Calculated properties

## Cu3Au-type PtCu<sub>3</sub>
rev-vdW-DF2 results
bulk modulus K: 172 GPa

## Al in Fm-3m, cubic
revPBE results
bulk modulus K: 77 GPa
experiment: bulk modulus = 72 GPa (298 K)

## rock-salt PbSe in Fm-3m
PET-MAD-S 1.6 (machine-learned potential) results
bulk modulus K: 48 GPa
experiment: bulk modulus = 48.5 GPa

## rhombohedral Li2AuCuCd4 in R3m
PET-OMAD-S (machine-learned potential) results
bulk modulus K: 64 GPa

## Ti2V2Mn2FeCo in P4mm
SevenNet-0 (machine-learned potential) results
bulk modulus K: 211 GPa

## Cd3HgSe2Te2 in P3m1
SevenNet-l3i5+D3(BJ) (machine-learned potential) results
bulk modulus K: 42 GPa

## Fe<sub>2</sub>Co<sub>3</sub>Ni<sub>3</sub> intermetallic in Pmmm, orthorhombic
EAM (force field) results
bulk modulus K: 161 GPa

## HfSi<sub>5</sub>C<sub>5</sub>Sn in P3m1, trigonal
PET-OMat-S (machine-learned potential) results
bulk modulus K: 153 GPa

## magnesium cadmium zinc oxide MgCdZn<sub>4</sub>O<sub>6</sub> in Cm, monoclinic
MACE-MPA-0+D3(BJ) (machine-learned potential) results
bulk modulus K: 123 GPa

## ordered Sc<sub>0.5</sub>In<sub>0.5</sub>N in P4/mmm, tetragonal
LDA results
bulk modulus K: 209 GPa

## face-centered cubic Au
PBEsol results
bulk modulus K: 175 GPa
experiment: bulk modulus = 165 GPa (typical value)

## magnesium silver sulfide Mg<sub>3</sub>Ag<sub>2</sub>S<sub>4</sub> in P-43m, cubic
PBE+D3(BJ) results
bulk modulus K: 54 GPa

## ordered PtGe<sub>0.5</sub>Si<sub>0.5</sub> in P2<sub>1</sub>/c, monoclinic
MACE-MPA-0 (machine-learned potential) results
bulk modulus K: 165 GPa

## scandium indium oxide ScInO<sub>3</sub> in R-3, rhombohedral
MACE-MPA-0 (machine-learned potential) results
bulk modulus K: 121 GPa

## GeSi<sub>2</sub> in I-4m2, tetragonal
GFN1-xTB (tight binding) results
bulk modulus K: 80 GPa

## ordered Hf<sub>0.5</sub>Ti<sub>0.5</sub>N in P4/mmm, tetragonal
r2SCAN results
bulk modulus K: 288 GPa

## face-centered cubic Pt
PBE results
bulk modulus K: 246 GPa
experiment: bulk modulus = 277 GPa (equation of state from compression to 100 GPa)

## rock salt LuS
PET-OMAD-S (machine-learned potential) results
bulk modulus K: 117 GPa

## trigonal GaInAl2O6 (gallium indium aluminum oxide) in P-3m1, #164
MACE-MPA-0 (machine-learned potential) results
bulk modulus K: 188 GPa

## ordered AlAs<sub>0.75</sub>P<sub>0.25</sub> in P-43m, cubic
PBEsol results
bulk modulus K: 76 GPa

## Ti<sub>3</sub>MoAl<sub>8</sub> intermetallic in Imm2, orthorhombic
EAM (force field) results
bulk modulus K: 56 GPa

## TaNb<sub>2</sub>CN<sub>2</sub> in P-6m2, hexagonal
PET-OMAD-S (machine-learned potential) results
bulk modulus K: 290 GPa

## rubidium tantalum niobium oxide Rb<sub>2</sub>TaNbO<sub>6</sub> in Pmm2, orthorhombic
SevenNet-l3i5 (machine-learned potential) results
bulk modulus K: 63 GPa

## Ag in Fm-3m
LDA results
bulk modulus K: 140 GPa
experiment: bulk modulus = 103.6 GPa (fcc, 298 K)